Computed values

Crystal, Space group, System, Functional, Remark, Formation energy from the elements [eV/atom], experiment
M'-YTaO4, P2/c, started as Pc, WC, doubtful: it includes the strain energy of another functional's geometry, -3.3, "formation enthalpy -2067 kJ/mol (M' monoclinic, powder, 298 K, oxide melt solution calorimetry with literature oxide enthalpies)"
orthorhombic InNa₃O₂, Pmmm, -, MACE-MPA-0 (machine-learned potential), -, -1.0, -
tetragonal KSrCl₃, P4/mbm, -, PET-OMAD-S (machine-learned potential), -, -2.3, -
monoclinic Sc₂GaAlO₆, Cm, -, LAK, doubtful: it includes the strain energy of another functional's geometry, -3.2, -
orthorhombic InBAlAs₃, Imm2, -, PBEsol, -, 0.0, -
orthorhombic YInN₂, Imm2, -, r²SCAN, doubtful: it includes the strain energy of another functional's geometry, -0.9, -
hexagonal indium mononitride, P6₃/mmc, -, PET-OMat-S (machine-learned potential), -, 0.4, "InN (wurtzite, P63mc): formation enthalpy -4.6 kcal/mol (298 K)"
monoclinic Hf₄Ir₇Co, C2/m, -, RPBE, doubtful: it includes the strain energy of another functional's geometry, -0.6, -
rhombohedral Sc₂BiAlO₆, R3, -, PBE, -, -2.7, -
tetragonal Pb₂BiAsO₆, P4/mmm, -, PBE, doubtful: it includes the strain energy of another functional's geometry, -0.9, -
monoclinic SnSi₅Ge₅C, Cm, -, LDA, doubtful: it includes the strain energy of another functional's geometry, 0.1, -
monoclinic Y₂Sc₂AlInAs₆, P2/m, -, r²SCAN, -, -1.1, -